- Tl6SeI4 (P4/mnc, No. 128): r2SCAN average volume per atom 39.0 Å³/atom; vs experiment: volume = 37.04 Å³/atom (diffraction)
- α-MnMoO4: revPBE average volume per atom 15.1 Å³/atom; vs experiment: volume = 14.23 Å³/atom (diffraction)
- marcasite-type FeSe2 (Pnnm): r2SCAN a 4.781 Å, b 5.756 Å, length of lattice vector c 3.582 Å; vs experiment: a = 4.804, b = 5.784, c = 3.586 Å (diffraction, on the paper's own axes)
- LiBa4Ta3O12 (P63mc): RPBE ΔE_f -2.79 eV per atom
- rutile MgF2 (P42/mnm, No. 136): B3LYP NAC-corrected ω_max at Γ 609 cm^-1
- RbAuCl4 (C2/c, No. 15): MS2 ΔE_f -1.01 eV per atom; vs experiment: formation enthalpy = -614 kJ/mol (isoperibol solution calorimetry)
- antifluorite Be2C: r2SCAN c33 599 GPa, c44 207 GPa, c66 207 GPa
- bcc Rb: rev-vdW-DF2 a 5.547 Å; vs experiment: a = 5.6 Å (bcc)
- Rb4Ge(P2Se6)2 (Pca21): PBE0 average volume per atom 33.2 Å³/atom; vs experiment: volume = 30.18 Å³/atom (293 K, diffraction)
- In2BP3O12 (P63/m, No. 176): LAK ΔE_f -2.37 eV per atom
- cotunnite (PbCl2) (Pnma): RPBE ΔE_f -1.18 eV per atom; vs experiment: formation enthalpy = -85.6 kcal/mol (298 K)
- hexagonal WC (P-6m2): r2SCAN atomization energy per atom 7.97 eV per atom; vs experiment: cohesive energy = 8.31 eV per atom (hexagonal, atomization energy from thermochemical data at 298 K)
- t-ZrO2, based on the r²SCAN-rVV10 crystal structure: r2SCAN (remark: of the electrons alone, at long wavelengths) optical refractive index 2.26, birefringence 0.123; vs experiment: ZrO2 (baddeleyite, P21/c): size of the birefringence = 0.07 (greatest minus least index); ZrO2 (tetragonal, P42/nmc): refractive index = 2.05 (film, visible region, approximate)
- CsLiSO4 (Pnma): revPBE a 9.256 Å, b 5.617 Å, length of lattice vector c 9.849 Å; vs experiment: a = 8.82, b = 5.456, c = 9.456 Å (diffraction, on the paper's own axes)
- BiCu3S3 (P212121): r2SCAN (remark: without LO-TO splitting) maximum zone-center phonon frequency (no LO-TO splitting) 346 cm^-1; vs experiment: BiCu3S3 (P212121): highest zone-centre phonon = 331 cm⁻¹ (film, Raman)
- orthorhombic CaZrO3 (Pnma): PBE0 bulk modulus K 164 GPa; vs experiment: bulk modulus = 154 GPa (GdFeO3-type perovskite, isothermal, from high-pressure compression)